First-principles data

compound  symmetry  system  method  remark  result  experimental value
Cs3Po2S2Ta  Fmm2, #42  -  hybrid DFT (HSE06)  -  volume 46.5 Å³ per atom  -
Ba2O6RhTa  Fm-3m, #225  -  DFT (r2SCAN)  -  mass per unit volume 8.178 g cm⁻³; average nearest-neighbor distance ⟨dNN⟩ 2.171 Å; lattice parameter a 8.101 Å; mean distance between the tantalum site and the 6 closest atoms 1.988 Å  -
MgSr5  R32, #155  -  DFT (PBEsol)  doubtful  intrinsic resistivity at 300 K 108.3 μΩ·cm  -
AlMoNbW  P4mm, #99  -  HSEsol  doubtful  ⟨vF⟩ 3.768 10⁵ m/s  -
Ta2O5  Pmmn  -  hybrid DFT (HSE06)  -  calculated Eg (direct) 4.453 eV  Ta2O5 (Amm2): band gap 4.0 eV (powder, diffuse reflectance)
STa  Cm, #8  -  DFT (r2SCAN)  -  mass per unit volume 10.79 g cm⁻³; average nearest-neighbor distance ⟨dNN⟩ 2.442 Å; lattice parameter a 8.611 Å; b lattice parameter 3.214 Å; unit-cell parameter c 4.888 Å; lattice angle β of the conventional cell 104.3 degrees  STa (phase not stated): density 9.2 g/cm³
chalcopyrite As2CdSi  -  shear strain of +4.5% between the [110] and [001] directions  DFT (PBEsol)  -  calculated Eg (direct) 0.462 eV  unstrained As2CdSi (I-42d): band gap 1.6 eV
AsAuSr  P6_3/mmc, #194  -  TM  -  volume 24.1 Å³ per atom  -
Cd2Cs2S4Sr  C2/m, #12  -  HLE17  -  electron band mass 0.41 m_e  -
Cd2S2Se2Sn  Fmm2, #42  -  DFT (r2SCAN)  without LO-TO splitting  top zone-centre optical mode 337 cm-1  -
ordered W0.5Mo0.5Si2  P4/nmm, #129  -  DFT (PBEsol)  -  intrinsic resistivity at 300 K 13.6 μΩ·cm  -
As2Sr3  P-3m1, #164  cell parameters taken from Ca3As2  M08-HX  -  calculated Eg (direct) 3.567 eV  -
NdTeSe2O  P4/nmm  -  hybrid DFT (HSE06)  -  volume 23.0 Å³ per atom  -
OPoSr2  P4/nmm, #129  -  DFT (r2SCAN)  -  mh* (harmonic average over directions) 0.622 m_e  -
Hf2Se4Te2Zr  P3m1, #156  -  rVV10  -  density of states N(E) averaged over approximately EF ± 0.2 eV 0.221 states/eV per atom; G_VRH 20.39 GPa; E_VRH 50.50 GPa; elastic tensor component C11 88.80 GPa; elastic tensor component C12 18.76 GPa; elastic tensor component C13 12.60 GPa  -
BiCaPd  F-43m, #216  -  MS-B86bl  -  calculated electronic band gap 0.00 eV  -
AsGaInN  Pmn2_1, #31  -2% isotropic strain within the (001) plane  PET-OMat-S (machine-learned potential)  -  volume 19.1 Å³ per atom  -
CaS2  Immm, #71  -  OFR2  -  calculated Eg (direct) 1.694 eV  -
At2Ca  P-3m1, #164  -  r²SCAN-L  -  calculated electronic band gap 3.53 eV  -
BaISe  Immm, #71  -  sX-LDA  -  calculated Eg (direct) 2.671 eV  -
F6YZr  Fm-3m, #225  [110] axis strained uniaxially by +1.5%  DFT (r2SCAN)  -  mass per unit volume 3.108 g cm⁻³; average nearest-neighbor distance ⟨dNN⟩ 2.108 Å; shortest Zr–neighbor distance in the first coordination shell 2.097 Å; longest center-to-vertex distance in the Zr coordination polyhedron 2.098 Å; average Poisson strain -0.806 %  -
AlRu4Ti3  R-3m, #166  -  rev-vdW-DF2  -  density of states N(E) averaged over approximately EF ± 0.2 eV 0.523 states/eV per atom  -
rhombohedral BaBiO3  -  +1.5% isotropic strain within the (11-20) plane  hybrid DFT (HSE06)  -  volume 16.6 Å³ per atom  unstrained BaBiO3 (R-3): volume 16.52 Å³/atom (diffraction)
Au2Ti  I4/mmm, #139  -2.4% isotropic strain within the (100) plane  MACE-MPA-0 (machine-learned potential)  without LO-TO splitting  top zone-centre optical mode 208 cm-1  -